DFT results

According to RS-DDH, Ga2Te5 (digallium pentatelluride) (space group I4/m) (+1.12% shear strain between [001] and [100]) has a calculated VBM–CBM gap of 1.43 eV. Measurements on Ga2Te5 (I4/m) find a smallest direct gap of 1.36 eV (film, optical absorption corrected for scattering). At the GGA-PBEsol level, TiWNiAl5 (space group P2) (+1.5% uniaxial strain along [010]) shows a calculated VBM–CBM gap of 0.00 eV. According to LAK, Pb2IrO4 (space group I4/mmm) has a calculated VBM–CBM gap of 0.00 eV. At the GGA-PBEsol level, alpha-TeVO4 (+1.5% biaxial strain in the (100) plane, other dimensions held) shows a calculated VBM–CBM gap of 0.19 eV. At the GGA-PBEsol level, Hf2Ti3CN4 (space group I4mm) (-1% biaxial strain in the (110) plane) shows a calculated VBM–CBM gap of 0.00 eV. At the HSE level, Cs2TeCl4I2 (space group I4/m) shows a calculated VBM–CBM gap of 2.49 eV. At the evGW0@r²SCAN level, Hg2TeS (space group P1) (+3.6% uniaxial strain along [100]) shows a calculated VBM–CBM gap of 1.47 eV. According to GGA-PBEsol, Mn2FeAs (space group F-43m) (+2% biaxial strain in the (110) plane) (remark: doubtful) has a calculated VBM–CBM gap of 0.00 eV. According to HSE, CuClI (space group P21/m) has a calculated VBM–CBM gap of 0.00 eV. According to mTASK, B2S2O9 (space group C2) (+0.5% biaxial strain in the (001) plane) has a calculated VBM–CBM gap of 10.25 eV. According to v2-sregTM, Na2LiCoH6 (space group Fm-3m) has a calculated VBM–CBM gap of 2.32 eV. At the GGA-PBEsol level, UBi2 (uranium dibismuthide) (space group Pnma) shows a calculated VBM–CBM gap of 0.00 eV. Experiment gives UBi2 (P4/nmm) a band gap of 0 eV (a metal, no gap).